Simulation summary

CePt2Zn3 in P6/mmm, -1% biaxial strain in the (0001) plane
functional: MACE-MPA-0 (machine-learned potential)
E_strain: 1.798 meV/atom
mean in-plane stress σ∥ (positive = tensile): -1.650 GPa

GaScAl2N4 in I-4m2
functional: HSE06 hybrid DFT
volume: 9.4 Å^3/atom

Hf5Zn4Al in P4/mmm
functional: r2SCAN+SOC
E_form: -0.24 eV atom⁻¹

bcc silver, under uniaxial strain of +2.4% in the [001] direction
functional: MACE-MPA-0 (machine-learned potential)
E_strain: -0.304 meV/atom
uniaxial stress σ (positive in tension): -0.265 GPa

CuO6SrTe in P312
functional: PBEsol+D3(BJ)
remark: doubtful: the run may have ended in a false, metastable or unconverged electronic or spin state
net spin moment: 0.00 μB/atom

MgHfF6 in P-31c
functional: r2SCAN meta-GGA
strong-absorption edge at α = 10 × 10⁴ cm⁻¹: 8.652 eV
reflectance at 589 nm: 3.494 %
index of refraction at 589 nm: 1.460
imaginary part of the refractive index at 589 nm: 0.000
index of refraction at 193 nm: 1.586
imaginary part of the refractive index at 193 nm: 0.000

AlGaInSe3 in Cm
functional: vdW-DF3-opt2
remark: doubtful: it includes the strain energy of another functional's geometry
E_form: -0.57 eV atom⁻¹

eta-Cu2In in P6_3/mmc
functional: PET-OMAD-S (machine-learned potential)
E_form: 0.08 eV atom⁻¹
observed: formation enthalpy -24 kJ/mol (η)

beta-bismuth niobate, under biaxial strain of +1% in the (010) plane, other dimensions fixed
functional: r2SCAN meta-GGA
theoretical band gap: 3.10 eV
observed: unstrained BiNbO4 (P-1): band gap 3.36 eV (powder, diffuse reflectance)

Cd4Se5Sn in I4/mmm
functional: MACE-MPA-0 (machine-learned potential)
bulk elastic modulus: 53 GPa

Ca2CoO6W in P2_1/c, spin polarization neglected
functional: r2SCAN meta-GGA
ΔE vs. the FM-initialized calculation: 1048 meV per Co atom

RbFeF6 in R-3m, spins 120° spiral
functional: HSE06 hybrid DFT
maximum local spin moment: 2.728 Bohr magnetons
energy relative to the FM-initialized state: 5.583 meV per Fe atom

CuGe2Rb in P4_2/mmc
functional: HSE06 hybrid DFT
remark: doubtful: two programs disagree under PBEsol
theoretical band gap: 1.19 eV

ordered TiS1.5Te0.5 in P3m1
functional: HSE06+D3(BJ)
volume: 19.5 Å^3/atom

CuDyOSe in P4/nmm, ε_biax = -1.5% in the (100) plane
functional: DFT (PBEsol)
density of states within about 0.2 eV of the Fermi energy: 1.491 states/eV per atom
spin polarization near the Fermi level: -97.94 %
maximum local spin moment: 4.764 Bohr magnetons
E_strain: -2.109 meV/atom
mean in-plane stress σ∥ (positive = tensile): -2.360 GPa

IrNbSi in P-62m
functional: DFT (PBEsol)
density: 11.81 g/cm3
nearest-neighbor distance averaged over all atoms: 2.489 Å
lattice parameter a: 6.343 Å
length of lattice vector c: 3.790 Å
Nb-site bond length averaged over the 15 nearest neighbours: 2.946 Å

Hf2Ti4AgSb in Pm
functional: r2SCAN meta-GGA
density of states within about 0.2 eV of the Fermi energy: 0.810 states/eV per atom

p-chloranil (C6Cl4O2), ε_biax = +0.75% in the (001) plane
functional: HSE06+D3
lattice parameter a: 8.761 Å
cell length b: 5.882 Å
length of lattice vector c: 8.680 Å
density: 1.901 g/cm3
nearest-neighbor distance averaged over all atoms: 1.413 Å
shortest O nearest-neighbour distance: 1.212 Å
observed: C6Cl4O2 (P21/c): a = 8.575, b = 5.69, c = 8.7 Å (single crystal, 100 K, single-crystal X-ray diffraction, on the paper's own axes)

monoclinic AgCNS, +4.5% shear deformation between [100] and [010]
functional: DFT (PBEsol)
remark: doubtful: it relaxed to a cell whose proportions differ from the given one's by over 8%
hole effective mass (harmonic mean over directions): 1.067 m_e
E_strain: 1.838 meV/atom
shearing stress: 0.751 GPa

Ag2Au2Sn in P3m1
functional: DFT (PBEsol)
volume: 20.1 Å^3/atom

V3MoC4 in P4/mmm
functional: MACE-MPA-0 (machine-learned potential)
Hill-averaged shear modulus GH: 177.9 GPa
Young's modulus E in the Hill approximation: 452.2 GPa
C11: 580.4 GPa
C12: 276.6 GPa
C13: 152.8 GPa
C33: 639.4 GPa

In2GaP2As in Immm, at 20 GPa
functional: DFT (PBEsol)
remark: doubtful
imaginary part of the refractive index at 589 nm: 2.061

CaPt2SnZn in P4/nmm
functional: DFT (PBEsol)
remark: without LO-TO splitting
maximum zone-center phonon frequency (no LO-TO splitting): 220 cm⁻¹

InPd in Pm-3m, ε_biax = +3.6% in the (110) plane
functional: r2SCAN meta-GGA
reflectance at 589 nm: 51.03 %
index of refraction at 589 nm: 1.831
imaginary part of the refractive index at 589 nm: 2.635
index of refraction at 193 nm: 1.413
imaginary part of the refractive index at 193 nm: 2.135

FeNb3Ru2Ti6 in Cmmm, under uniaxial strain of -3% in the [100] direction
functional: HISS
density of states within about 0.4 eV of the Fermi energy: 0.537 states/eV per atom

AlCu7 in I4/mmm
functional: HSE06 hybrid DFT
density of states within about 0.2 eV of the Fermi energy: 0.204 states/eV per atom

Ag6Cu in C2/m
functional: EAM (force field)
bulk elastic modulus: 110 GPa

niobium diboride (NbB2) in R-3m, in the MoB2 lattice
functional: r2SCAN meta-GGA
density of states within about 0.2 eV of the Fermi energy: 0.117 states/eV per atom

MgAgZn2Se4 in Ama2
functional: mBEEF
remark: doubtful: it includes the strain energy of another functional's geometry
E_form: -0.66 eV atom⁻¹

Al in R-3m
functional: HSE06 hybrid DFT
theoretical band gap: 0.00 eV
observed: Al (Fm-3m): band gap 0 eV (a metal, no gap)

AgTi4 in R-3m, in the AgAl4 lattice
functional: HSE06 hybrid DFT
density of states within about 0.2 eV of the Fermi energy: 0.766 states/eV per atom

O6TeW in R-3
functional: GW (G₀W₀@PBE)
theoretical band gap: 3.38 eV